First-principles data

Crystal, Symmetry, System, measured, Functional, Remark, Result
zinc-blende CdTe, F-43m, "ε_[001] = -0.5%, uniaxial", "unstrained CdTe (zincblende, F-43m): band gap 1.56 eV (300 K)", DFT-PBE, -, calculated min. direct gap 0.635 eV
Al3Sn3Zr10, P-62m, -, -, DFT-PBE, -, mass per unit volume 6.371 g/cm3; average nearest-neighbor distance ⟨dNN⟩ 2.861 Å; unit cell dimension a 8.405 Å; c-axis length 5.749 Å; mean bond length between the Sn site and its 11 nearest neighbours 3.077 Å
Br3Ti, -, two-dimensional (2D) nanosheet, -, DFT-HSE06, -, largest atomic spin magnetic moment 0.933 μ_B
CHf2MoN2, P3m1, lattice parameters set to Ti2MoCN2 values, -, DFT-PBE, -, density of states N(E) averaged over approximately EF ± 0.2 eV 0.304 states/eV per atom
wurtzite InN, P63mc, -, "bulk modulus 125.5 GPa (powder, x-ray diffraction in a diamond-anvil cell)", DFT-PBE, -, bulk modulus K 120 GPa
ordered W0.25Mo0.75Si2, C2/m, +1.6% (001) biaxial strain, -, SevenNet-l3i5 (machine-learned potential), -, cell volume per atom 13.8 Å³ per atom
AlO6Pb2Ta, Pmm2, lattice parameters set to ScPb2TaO6 values, -, DFT-r2SCAN, doubtful, CBM effective mass 0.51 m₀
Bi2LiPZn4, P4/mmm, 1.5 GPa, -, DFT-PBEsol, -, volume strain εV -4.184 %
AlGaIn2O6, Cm, -1% (001) biaxial strain, -, PBE0@PBE, -, calculated Eg 3.73 eV
Mg2Co2Ta2O9, P-3c1, -, -, PBE+U, -, unit cell dimension a 5.216 Å; c-axis length 14.16 Å
NbP, P-6m2, -, -, DFT (LDA), -, density of states N(E) averaged over approximately EF ± 0.2 eV 0.259 states/eV per atom; mean Fermi speed 3.278 10⁵ m/s; total-energy difference E − E_I41md 11.06 meV per atom
GeHfSiTi, Pm, "-3% biaxial strain in (001), no Poisson relaxation", -, MACE-MPA-0 (machine-learned potential), -, strain energy 35.71 meV per atom; mean in-plane stress (negative in compression) -12.47 GPa
Mo3SnTe8, P-6m2, -, -, rev-vdW-DF2, -, cell volume per atom 26.4 Å³ per atom
MoSi, Cmmm, lattice parameters set to TiSi values, -, DFT-PBEsol, -, density of states N(E) averaged over approximately EF ± 0.2 eV 0.918 states/eV per atom
C6GeSi5, P3m1, "+3% strain along [11-20], no Poisson relaxation", -, DFT-PBE, -, directionally averaged hole effective mass (harmonic mean) 0.591 m₀
6H-CSi, P63mc, -, "density 3.2 g/cm³ (α (6H)), a = 3.08, c = 15.07 Å (moissanite, 6 formula units per cell)", DFT-r2SCAN, -, mass per unit volume 3.225 g/cm3; average nearest-neighbor distance ⟨dNN⟩ 1.885 Å; unit cell dimension a 3.078 Å; c-axis length 15.10 Å; shortest distance between silicon and a neighbouring atom 1.884 Å
BaHf2O6Sr, Fm-3m, -, -, DFT-PBEsol, -, CBM effective mass 0.46 m₀
ClNi3PY2, R3m, "ε_[0001] = +2%, uniaxial", -, optB86b-vdW, -, density of states N(E) averaged over approximately EF ± 0.2 eV 0.503 states/eV per atom
MoN2Nb, P-3m1, -, -, PET-OMAD-S (machine-learned potential), without LO-TO splitting, maximum zone-center phonon frequency (no LO-TO splitting) 585 cm⁻¹
PtZr, Pm-3m, -, volume 18.13 Å³/atom (diffraction), DFT-PBEsol, -, cell volume per atom 18.2 Å³ per atom
Co3Ni5Si8, Pm, "ε_[001] = -2%, uniaxial", -, GFN1-xTB (tight binding), -, cell volume per atom 13.0 Å³ per atom
hexagonal B2Hf, -, "ε_[0001] = +3%, uniaxial", -, WC, -, density of states N(E) averaged over approximately EF ± 0.2 eV 0.093 states/eV per atom
ordered W0.5Mo0.5N, P-6m2, sheared by +5.4% between the [11-20] and [0001] axes, -, DFT-r2SCAN, -, density of states N(E) averaged over approximately EF ± 0.2 eV 0.437 states/eV per atom
Ba5Cr5O14, C2/m, -, -, DFT-r2SCAN, -, magnetization M 0.00 μB/atom
GaAlN2, P3m1, "-1.5% uniaxial strain along [1-100], other dimensions held", -, DFT-PBEsol, -, average nearest-neighbor distance ⟨dNN⟩ 1.899 Å; shortest center-to-vertex distance in the Ga coordination polyhedron 1.921 Å; longest center-to-vertex distance in the Ga coordination polyhedron 1.953 Å
h-GaTe, -, -, -, DFT (LDA), -, elastic stiffness constant C33 37.66 GPa; elastic stiffness constant C44 11.10 GPa; Poisson's ratio (Voigt–Reuss–Hill average) 0.247
Hf3WO8, C222, -, -, DFT-PBEsol, "doubtful: a missing or small moment may come from starting with too little spin, or none", density of states N(E) averaged over approximately EF ± 0.4 eV 0.538 states/eV per atom
CdSO4, Cmcm, -, -, HSE06@PBE, -, calculated min. direct gap 5.543 eV
Mg3FeTe4, P-4m2, +1.2% biaxial strain in the (110) plane, -, DFT (LDA), -, unit cell dimension a 4.404 Å; c-axis length 12.55 Å; mass per unit volume 4.361 g/cm3; average nearest-neighbor distance ⟨dNN⟩ 2.676 Å; shortest center-to-vertex distance in the Te coordination polyhedron 2.540 Å; longest center-to-vertex distance in the Te coordination polyhedron 2.777 Å
WGa2, P63/mmc, -, -, DFT-PBEsol, doubtful, mean bond length between the Ga site and its 3 nearest neighbours 2.422 Å
CoFe, Pm-3m, -, "ordered moment 3 μB (CuZn type, for Fe, ordered state)", DFT-PBE, -, density of states N(E) averaged over approximately EF ± 0.2 eV 0.673 states/eV per atom; spin polarization near the Fermi level -59.38 %; largest atomic spin magnetic moment 2.736 μ_B
YSc4InN6, Cm, +3.6% shear strain between [010] and [001], -, PET-OMat-S (machine-learned potential), -, strain energy 6.206 meV per atom; τ 4.455 GPa